How well do first-principles methods describe MoOF4 (P21/c)?

Formation energy
- calculated, r2SCAN+rVV10: -2.635 eV/atom
- measured: -1380 kJ/mol, or -2.384 eV/atom (formation enthalpy)
- measured: -1377 kJ/mol, or -2.379 eV/atom (formation enthalpy)

Volume
- calculated, r2SCAN+rVV10: 14.04 Å³/atom
- measured: 15.25 Å³/atom (diffraction)